Calculations on LuZrN2 in R-3m with Eliashberg theory (on r2SCAN's linear response, with PBEsol's spin-orbit correction) yield a Sommerfeld coefficient γ in r2SCAN, with any correction for spin-orbit coupling of 3.37 mJ/(mol K²), a superconducting temperature by anisotropic Eliashberg theory in r2SCAN, with any correction for spin-orbit coupling of 2.8 K, an electron-phonon coupling λ of 0.50, a superconducting temperature by isotropic Eliashberg theory of 2.6 K, a spread of the superconducting gap over the Fermi surface in r2SCAN, with any correction for spin-orbit coupling of 36 % and a London penetration depth without defects in r2SCAN, with any correction for spin-orbit coupling of 38 nm.
With r2SCAN, from the Fermi surface, we obtain for Ca2GaGe in Amm2 a mean plasma frequency of 2.61 eV.
Calculations on Sc2ZrN3 in C2/m with DFT-r2SCAN yield a contrast of the reflectance between polarisations at 633 nm of 8 points, a mean ε2 of the transitions between bands from 800 to 2500 nm of 0.3, a mean absorption of a small sphere in water from 700 to 1350 nm of 33.89 μm² per μm³ and a mean absorption of a small sphere in water from 400 to 700 nm of 11.1 μm² per μm³.
With DFT-HSE06, we obtain for CaTaO2N (calcium tantalum oxynitride) in Pmc21 a calculated least direct gap of 2.82 eV, a density of 7.23 g/cm³ and an energy above competing phases of 13 meV/atom. When CaTaO2N (alloy, Pnma) is measured, the band gap is 2.6 eV.
Calculations on K3Ta12O31 in Pm with DFT-r2SCAN yield a least plasma energy over polarisations of 0.00 eV, a ratio of the second-greatest to the greatest of the three principal plasma energies of 0.00, a share of sunlight that a flat surface absorbs of 84 %, a transmittance of daylight through a film 10 nm thick of 94 %, a plasmonic quality −ε1/ε2 at 633 nm of 0.00 and a reflectance at 633 nm of 15 %.
With strained cells' stresses (r2SCAN+rVV10), we obtain for Ag3SbTe3 in R-3 (temperature: 300, carriers: holes, doping: 19) a longitudinal modulus, as AMSET was given it of 64 GPa.
With DFT-r2SCAN, we obtain for V6Mo in R-3 a density of 7.02 g/cm³, an energy above competing phases of 16 meV/atom, a cohesive energy of 4.85 eV/atom and a states at Fermi level of 1.34 per eV per atom.
With r2SCAN0, we obtain for Hf2TiO6 in P21/c a calculated least direct gap of 5.82 eV, a density of 8.44 g/cm³ and an energy above competing phases of 27 meV/atom.
Calculations on Ga2TeSe2 in I41md with strained cells' levels (r2SCAN, without spin-orbit coupling) yield a holes' deformation potential of 1.4 eV.
Calculations on chalcopyrite MgSnAs2 with r2SCAN+rVV10 yield a lattice thermal conductivity along a at 300 K by the Boltzmann equation in r2SCAN of 12.87 W/(m K), a lattice thermal conductivity along b at 300 K by the Boltzmann equation in r2SCAN of 12.87 W/(m K), a lattice thermal conductivity along c at 300 K by the Boltzmann equation in r2SCAN of 13.42 W/(m K), a free path beyond which half of the heat is carried at 300 K by the Boltzmann equation in r2SCAN of 279.8 nm, a mean lattice thermal conductivity with one isotope of each element at 300 K by the Boltzmann equation in r2SCAN of 13.31 W/(m K) and a share of the heat-carrying phonons' scattering that is by four-phonon collisions at 300 K by the Boltzmann equation in r2SCAN of 10.8 %.
Calculations on Zn2WO4 in C2/c with strained cells' stresses (r2SCAN+U) yield a longitudinal modulus, as AMSET was given it of 153 GPa.
Calculations on Ca2PtN2 in I4/mmm with HSE06 with spin-orbit coupling where it matters, averaged at 300 K, over all directions (remark: without spin-orbit coupling) yield a mean hole mass in HSE06 of 0.62 mₑ.
With DFT-r2SCAN, we obtain for Sc4Pt2In5 in Pbam a net magnetic moment of 0.00 μB per atom.
With DFT-r2SCAN, we obtain for Sr3Si9B36C in R3m a net magnetic moment of 0.00 μB per atom.
With DFT-r2SCAN, we obtain for InZr3N2 in P63/mmc a bulk modulus of 169 GPa.
Calculations on Fe13Ga3 in Amm2 with DFT-r2SCAN yield a net magnetic moment of 2.11 μB per atom.
Calculations on Pd20Te7 in R-3 with r2SCAN, Reuss's bound at 300 K yield a Reuss bulk modulus at 300 K by r2SCAN of 112.8 GPa.
With DFT-r2SCAN, we obtain for a (211) slab of SmPd2Ge in Pnma a work function of 3.90 eV.
Calculations on ZrBi in Cmcm with vdW-DF3-opt2 yield a volume of 25.0 Å³ per atom. When it is measured, the volume is 24.80 Å³/atom (293 K, diffraction).
Calculations on SrCd3O4 in Cmmm (gap: G0W0, wavelength: 589, thickness: 500) with r2SCAN with independent particles and G0W0's gap yield a spread of the onset of absorption between polarisations of 0.14 eV, an absorption coefficient at 589 nm of 0.01 per μm, a limiting solar efficiency of a film 500 nm thick of 10.3 % and an electronic permittivity by independent particles of 4.69.
Calculations on Mn3Fe4 in I4/mmm with DFT-r2SCAN yield a volume of 12.6 Å³ per atom.
With DFT-r2SCAN, we obtain for SrLa2Ga6 in P6/mmm a shear modulus of 51 GPa and a Young's modulus of 120 GPa.
With r2SCAN+U, we obtain for NH4Cu(HSeO3)2Cl in P212121 a shear modulus of 11 GPa and a Young's modulus of 30 GPa.
Calculations on Mg4Nb6O19 in I23 with r2SCAN+rVV10 yield a formation energy of -2.83 eV per atom.
With DFT-r2SCAN, we obtain for Ni2PdSi4 in C2/m a formation energy of -0.37 eV per atom.
Calculations on AgZn2InSe4 in I-42m with DFT-HSE06 yield a calculated band gap of 1.49 eV.
Calculations on the (10-1) surface of Zr2Te3 in C2/m with DFT-r2SCAN yield a surface energy of 0.38 J/m².
With r2SCAN+rVV10, we obtain for Sr8PtN4 in R-3m a formation energy of -0.73 eV per atom.
With DFT-r2SCAN, we obtain for TiTe5 in Cmcm a width of the hyperbolic range of photon energy of 0.00 eV, a chroma C* of 3, a lightness L* of 74, a redness a* of 0.00, a yellowness b* of 3 and a least plasma energy over polarisations of 0.34 eV.
With Boltzmann equation in PET-MAD, on a structure that the potential relaxed and DFT didn't, we obtain for Ga2BiP in I-42d (temperature: 300) a mean lattice thermal conductivity at 300 K by the Boltzmann equation in a learned potential of 10.77 W/(m K), a lattice thermal conductivity in its best direction at 300 K by the Boltzmann equation in a learned potential of 11.61 W/(m K), a lattice thermal conductivity in its worst direction at 300 K by the Boltzmann equation in a learned potential of 9.08 W/(m K), a ratio of the best direction's lattice thermal conductivity to the worst's at 300 K by the Boltzmann equation in a learned potential of 1.28, a mean lattice thermal conductivity with one isotope of each element at 300 K by the Boltzmann equation in a learned potential of 10.88 W/(m K) and a mean width of the phonons, as a share of their frequency, at 300 K by the Boltzmann equation in a learned potential of 0.60 %.
With DFT-r2SCAN, we obtain for Ba2Sr3Nb10O30 in P1 a density of 5.14 g/cm³, an energy above competing phases of 32 meV/atom and a cohesive energy of 6.63 eV/atom.
Calculations on InGeSe3 in R-3 with DFT-HSE06 yield a calculated band gap of 1.72 eV.